We ran PBEsol0 on SnTiPb2O6 (space group P4mm) (uniaxial ε_[110] = +2%, ε_⊥ = 0) and found that its calculated minimum vertical band gap is 4.157 eV. We ran HSE06@PBE on coesite (SiO2) (space group C2/c) (+0.75% biaxial strain in the (001) plane) and found that its calculated minimum vertical band gap is 7.803 eV. Experimentally, unstrained SiO2 (P42/mnm) has an optical gap of 8.75 eV (single crystal, 290 K, optical absorption threshold). We ran HSE06@PBE on B3Al2Sb5 (space group C2) and found that its calculated minimum vertical band gap is 1.837 eV. When GeSiO4 (space group Cmmm) (+3% uniaxial strain along [010]) is calculated with r2SCAN0, the calculated minimum vertical band gap is 6.113 eV. We ran GW (G0W0@PBE) on zinc-blende GaN (space group F-43m) and found that its calculated minimum vertical band gap is 2.411 eV. Measurements on it find a band gap of 3.3 eV (zincblende, 0 K, direct). We ran rev-vdW-DF2 on ordered WSe1.75Te0.25 (space group Pm) (-1.6% isotropic strain within the (001) plane) and found that its calculated minimum vertical band gap is 1.038 eV. We ran LAK on SiGeP2O (space group P21) and found that its calculated minimum vertical band gap is 1.987 eV. We ran HSE06@PBE on CdBa3F8 (space group Pm) (uniaxially strained by +1.2% along [100]) and found that its calculated minimum vertical band gap is 7.017 eV. When rutile (titanium dioxide) is calculated with PBEsol0, the calculated minimum vertical band gap is 4.120 eV. Measurements on it find a smallest direct gap of 3.2 eV (rutile). We ran AM05 on sodium arsenide (space group P63/mmc) (remark: doubtful: the gap is so narrow that the bands may be crossed or inverted) and found that its calculated minimum vertical band gap is 0.125 eV. When PbSnSi6 (space group R3m) (in the unit cell of SnGeSi6) is calculated with SCAN (remark: doubtful: the gap is so narrow that the bands may be crossed or inverted), the calculated minimum vertical band gap is 0.254 eV. We ran LDA (VWN) on zinc oxide and found that its calculated minimum vertical band gap is 0.671 eV. When it is measured, the band gap is 3.4 eV (wurtzite, 300 K). We ran HSE03 on an atomically thin sheet of SnTiS4 and found that its calculated minimum vertical band gap is 1.353 eV. We ran WC on calcium nitride hydride (space group P-3m1) and found that its calculated minimum vertical band gap is 1.782 eV. We ran GW (G0W0@PBE) on 2H-gallium arsenide and found that its calculated minimum vertical band gap is 1.181 eV. Experimentally, GaAs (zincblende, F-43m) has a band gap of 1.42 eV (298 K). We ran GGA-PBE on willemite-II Si3N4 (space group I-43d) (at 5 GPa) and found that its calculated minimum vertical band gap is 4.279 eV. When Si3N4 (c (cubic), Fd-3m) at ambient pressure is measured, the band gap is 4.8 eV. We ran PBE+D3(BJ) on InCuCl4 (space group P2/m) (at a pressure of 4 GPa) and found that its calculated minimum vertical band gap is 0.682 eV. We ran PBE0 on GeTiO4 (space group Cmmm) and found that its calculated minimum vertical band gap is 3.394 eV. When In2GaAlSb4 (space group Pmm2) is calculated with PBE0@PBE, the calculated minimum vertical band gap is 1.537 eV. When ordered Zr0.75Ti0.25S2 (space group Pmm2) is calculated with HSE03, the calculated minimum vertical band gap is 1.843 eV. When ordered In0.75Al0.25N (space group Pm) is calculated with GGA-PBEsol, the calculated minimum vertical band gap is 0.337 eV. When B1 lithium chloride is calculated with GW (G0W0@PBE), the calculated minimum vertical band gap is 9.142 eV. In the lab, it shows a band gap of 9.4 eV. When Sr2NI (space group R-3m) is calculated with HSE06@PBE, the calculated minimum vertical band gap is 2.906 eV. When ordered AlAs0.5Sb0.5 (space group P3m1) (uniaxially strained by -1% along [0001]) is calculated with r²SCAN, the calculated minimum vertical band gap is 0.684 eV. We ran GGA-PBEsol on AlGa2N3 (space group P3m1) and found that its calculated minimum vertical band gap is 2.341 eV. Experimentally, AlGa2N3 (alloy, P63mc) has a band gap of 4.09 eV (film, photoluminescence peak). We ran HSE on Al2ScBiO6 (space group R3) (in the unit cell of BiFeAl2O6) and found that its calculated minimum vertical band gap is 4.288 eV. We ran GGA-PBEsol on magnesium chloride (space group Pnnm) and found that its calculated minimum vertical band gap is 4.777 eV. Measurements on MgCl2 (R-3m) find a band gap of 9.2 eV. We ran PBE+D3 on bismuth tellurochloride (space group P63mc) and found that its calculated minimum vertical band gap is 1.232 eV. As measured, it has a band gap of 0.7 eV (polar hexagonal layered, optical spectroscopy). We ran PBE0 on TiMg2SiO6 (space group R3) (uniaxially strained by +1% along [0001]) and found that its calculated minimum vertical band gap is 5.945 eV. When PbGe2SeTe2 (space group P3m1) is calculated with DFT-LDA, the calculated minimum vertical band gap is 0.406 eV. We ran AM05 on lutetium fluoride (space group P-3m1) (at a pressure of 12 GPa) and found that its calculated minimum vertical band gap is 7.139 eV. We ran r2SCAN+D3(BJ) on H2SeO4 (space group P212121) (uniaxial ε_[010] = +1%, ε_⊥ = 0) and found that its calculated minimum vertical band gap is 4.290 eV.